{"compound": "SnSi2Ge3", "space_group": "Cc", "method": "DFT-r2SCAN", "unit-cell edge length a [Å]": 7.008, "cell parameter along the b axis [Å]": 12.16, "c-axis length [Å]": 6.999}
{"compound": "InAl3As3Sb", "space_group": "P3m1", "method": "DFT-PBEsol", "softest optical mode frequency at q = 0 (negative if unstable) [cm^-1]": 39.80}
{"compound": "rhombohedral TlCoF₆", "space_group": "R3̄, no. 148", "method": "DFT-r2SCAN", "maximum local spin moment [μ_B]": 3.192}
{"compound": "hexagonal LiO", "space_group": "P63/mmc", "system": "Ge substituting for O, 1 in 16", "method": "DD-PBE0", "calculated largest gap near EF [eV]": 3.487, "calculated E_gap (HOMO-LUMO) [eV]": 0.000, "M_tot per cell [μ_B]": 2, "maximum local spin moment [μ_B]": 0.267, "lab value": "undoped LiO (P63/mmc): optical gap 3.0 eV (powder, 295 K, UV/Vis diffuse reflectance)"}
{"compound": "orthorhombic MgY₃Ir₃Zn₂ (010)", "space_group": "Amm2, no. 38", "system": "12.2 Å thick film", "method": "r2SCAN+SOC", "remark": "doubtful: it includes the strain energy of another functional's geometry", "surface formation energy [J/m²]": 1.50}
{"compound": "orthorhombic HfTiRh₂Si₂", "space_group": "Pmn2₁, no. 31", "method": "TM", "cell volume per atom [Å³/atom]": 14.9}
{"compound": "monoclinic Ag₅CuAl₄", "space_group": "Pm, no. 6", "system": "zinc on the silver site (site 4 of 5), substitution level 1/20", "method": "DFT-HSE06", "substitutional energy [eV]": 0.10}
{"compound": "Ta7W", "space_group": "P-4m2", "method": "EAM (force field)", "VRH shear modulus G [GPa]": 63.52, "E_VRH [GPa]": 170.8, "maximum phonon frequency at Γ (simulation cell) [cm^-1]": 221.9, "mixing enthalpy (reference states: W and Ta, both in space group Pm3̄n) [meV atom⁻¹]": -8.134, "νH": 0.345, "longitudinal acoustic velocity (polycrystalline average) [km/s]": 4.016}
{"compound": "SrCuAs", "space_group": "P63/mmc", "system": "Pd substituting for Cu, 1 in 8", "method": "DFT (LDA)", "remark": "doubtful: it includes the strain energy of another functional's geometry", "substitutional energy [eV]": -0.58}
{"compound": "monoclinic AlPS₄", "space_group": "C2/m, no. 12", "system": "neutral phosphorus self-interstitial, 48-atom supercell", "method": "HSE06+D3(BJ)", "remark": "doubtful: the result may have an error that comes from the set-up or the analysis", "maximum local spin moment [μ_B]": 0.253}
{"compound": "A15 Cr₃Pt", "method": "DFT-HSE06", "electronic density of states near the Fermi level (within about 0.4 eV) [states/eV per atom]": 1.069}
{"compound": "cubic Fr₂NaAlCl₆ (110)", "space_group": "Fm3̄m, no. 225", "system": "10.9 Å thick film", "method": "DFT-PBEsol", "ionization energy [eV]": 6.50}